compound, space group, theory, atomic volume [Å^3/atom], expt.
BaAgCuSb₂, "P4/nmm, #129", r2SCAN+D3(BJ), 24.6, -
La₆Ag₂Zn, "P3̄m1, #164", DFT-r2SCAN, 30.5, -
Sc4Ta2B3C, P1, DFT-PBEsol, 15.4, -
calcium fluorotitanate (CaTiF₆), "Fm3̄m, #225", r2SCAN+D3(BJ), 17.4, CaTiF6 (R-3m): volume 16.99 Å³/atom (diffraction)
Y₉ZnGa₂, "Cmmm, #65", DFT-PBEsol, 26.7, -
Sc₂GeTe₄, "I4̄m2, #119", DFT-r2SCAN, 29.2, -
Mo₅B₂P, "I4/mcm, #140", r2SCAN+SOC, 12.4, -
CaScZnGa, "F4̄3m, #216", PET-OMat-S (machine-learned potential), 21.5, -
Ca₂BiSb₂, "C2/m, #12", PET-OMat-S (machine-learned potential), 30.9, -
zircon-type ytterbium orthoarsenate, -, DFT-r2SCAN, 12.5, "volume 12.64 Å³/atom (293 K, diffraction)"
Mo₅B₂As, "I4/mcm, #140", DFT-HSE06, 12.6, -
Mg₄La₂IrRh, "Amm2, #38", DFT-PBEsol, 22.3, -
Cu₂SiTe₃, "Cm, #8", DFT-HSE06, 26.3, -
PtAu₄, "I4/m, #87", EAM (force field), 17.4, -
La₃Pd₂Si₂N₃, "I4/mmm, #139", DFT-r2SCAN, 17.2, -
Lu₂PdPtSi₂, "Pc, #7", PET-MAD-S 1.6 (machine-learned potential), 18.9, -